{"formula": "InGeTe3", "sg": "P-31m", "case": "temperature: 300", "xc": "Boltzmann equation in PET-MAD, on a structure that the potential relaxed and DFT didn't", "Tr(κL)/3 at room temperature (BTE, ML interatomic potential) [W/(m·K)]": 1.64, "lattice thermal conductivity (LTC) along the highest-LTC direction, MLFF-based BTE, 300 K [W/(m·K)]": 2.14, "MLIP-BTE phonon thermal conductivity at room temperature, minimised over all directions [W/(m·K)]": 0.641, "ratio of largest to smallest principal lattice thermal conductivity at room temperature from the phonon Boltzmann equation with a machine-learnt potential": 3.34, "κL,avg (300 K, isotopically pure, BTE, MLIP) [W/(m·K)]": 1.66, "mean frequency-normalised phonon linewidth at room temperature from MLIP-based Boltzmann transport [%]": 2.94, "measured": "InGeTe3 (R-3): thermal conductivity = 0.78 W/(m K) (polycrystal, 295 K, laser flash with Dulong-Petit heat capacity)"}
{"formula": "tetragonal CuIn2PSe2", "sg": "#119", "case": "temperature: 300", "xc": "Boltzmann equation in PET-MAD, on a structure that the potential relaxed and DFT didn't", "Tr(κL)/3 at room temperature (BTE, ML interatomic potential) [W/(m·K)]": 9.44, "lattice thermal conductivity (LTC) along the highest-LTC direction, MLFF-based BTE, 300 K [W/(m·K)]": 10.20, "MLIP-BTE phonon thermal conductivity at room temperature, minimised over all directions [W/(m·K)]": 7.93, "ratio of largest to smallest principal lattice thermal conductivity at room temperature from the phonon Boltzmann equation with a machine-learnt potential": 1.29, "κL,avg (300 K, isotopically pure, BTE, MLIP) [W/(m·K)]": 9.50, "mean frequency-normalised phonon linewidth at room temperature from MLIP-based Boltzmann transport [%]": 2.79}
{"formula": "spinel MgSc2Te4", "case": "temperature: 300", "xc": "Boltzmann equation in PET-MAD, on a structure that the potential relaxed and DFT didn't", "Tr(κL)/3 at room temperature (BTE, ML interatomic potential) [W/(m·K)]": 4.19, "lattice thermal conductivity (LTC) along the highest-LTC direction, MLFF-based BTE, 300 K [W/(m·K)]": 4.19, "MLIP-BTE phonon thermal conductivity at room temperature, minimised over all directions [W/(m·K)]": 4.19, "ratio of largest to smallest principal lattice thermal conductivity at room temperature from the phonon Boltzmann equation with a machine-learnt potential": 1.00, "κL,avg (300 K, isotopically pure, BTE, MLIP) [W/(m·K)]": 4.26, "mean frequency-normalised phonon linewidth at room temperature from MLIP-based Boltzmann transport [%]": 1.23}
{"formula": "tetragonal In2AlBi3", "sg": "#119", "case": "temperature: 300", "xc": "Boltzmann equation in PET-MAD, on a structure that the potential relaxed and DFT didn't", "remark": "without scattering by electrons; metallic, and in good metals electrons carry most of the heat; the lattice part leaves out scattering by electrons, so may be too high", "Tr(κL)/3 at room temperature (BTE, ML interatomic potential) [W/(m·K)]": 9.42, "lattice thermal conductivity (LTC) along the highest-LTC direction, MLFF-based BTE, 300 K [W/(m·K)]": 10.05, "MLIP-BTE phonon thermal conductivity at room temperature, minimised over all directions [W/(m·K)]": 8.15, "ratio of largest to smallest principal lattice thermal conductivity at room temperature from the phonon Boltzmann equation with a machine-learnt potential": 1.23, "κL,avg (300 K, isotopically pure, BTE, MLIP) [W/(m·K)]": 9.42, "phonon thermal conductivity along a at room temperature from the BTE with MLIP force constants [W/(m·K)]": 10.05}